| formula | symmetry | case | functional | remark | volume [Å³ per atom] | experiment |
|---|---|---|---|---|---|---|
| Ni4Co3Hf2 | C2/m | biaxially strained by -0.8% in the (010) plane | GGA-PBEsol | - | 12.1 | - |
| Ta2WVTe8 | P3m1 | +1.6% biaxial strain in the (0001) plane | rev-vdW-DF2 | - | 26.7 | - |
| NiY5Se4 | I4/m | biaxially strained by +1.6% in the (001) plane | r2SCAN meta-GGA | - | 24.5 | - |
| Fe3Mn | R-3m | - | GGA-PBEsol | - | 10.7 | - |
| CuRuCaSi2 | F222 | ordered variant in I-4m2 | GGA-PBEsol | - | 16.0 | - |
| Co7Ta | Fm-3m | - | r2SCAN meta-GGA | - | 11.5 | - |
| Pd4Nb4Si3Ge | Pm | -1.2% [010] uniaxial strain | PET-OMAD-S (machine-learned potential) | - | 14.9 | - |
| ZrGeSiN4 | Imma | biaxially strained by +0.5% in the (001) plane | GGA-PBEsol | - | 10.7 | - |
| Ti2Nb3Ta2 | R-3m | - | r2SCAN+SOC | - | 17.7 | - |
| InCu6Pt | P-6m2 | at a pressure of 2.5 GPa | GGA-PBEsol | - | 12.7 | - |
| InMg6Ba2 | P-3m1 | - | r2SCAN meta-GGA | - | 30.3 | - |
| K2RbAgCl4 | P2/m | - | PET-MAD-S 1.6 (machine-learned potential) | - | 29.6 | - |
| SnAuCu | I4/mmm | biaxially strained by +1% in the (001) plane | HSE12s | - | 18.5 | - |
| Ni4CoHf | F-43m | - | PET-OMat-S (machine-learned potential) | - | 12.4 | - |
| C18H10I2N2O4 | P21/c | - | r2SCAN+D3(BJ) | doubtful: it relaxed to a cell whose proportions differ from the given one's by over 8% | 11.0 | volume 12.44 Å³/atom (293 K, diffraction) |
| Sc2GeSe4 | P-1 | - | HSE06 hybrid DFT | - | 24.3 | - |
| C6F6 | P21/c | - | HSE06+D3(BJ) | - | 13.0 | C6F6 (I41/a): volume 12.62 Å³/atom (125 K, diffraction) |
| GaZn2LiS4 | I-42m | biaxially strained by -1.6% in the (100) plane | MACE-MPA-0+D3(BJ) (machine-learned potential) | - | 19.3 | - |
| SnAgZr | P-62m | - | GGA-PBEsol | - | 20.1 | - |
| PbGe2Si5 | Pmm2 | at a pressure of 6 GPa | r2SCAN meta-GGA | - | 21.3 | - |
| C4H8N2O2Se | P-1 | at a pressure of 3 GPa | r2SCAN+D3(BJ) | - | 8.3 | - |
| Nb2Pb4O9 | P63/m | - | GGA-PBEsol | - | 15.9 | - |
| Co2Pt | Fd-3m | - | GGA-PBEsol | - | 12.0 | - |
| CdMgB4 | Fmmm | - | r2SCAN meta-GGA | - | 10.3 | - |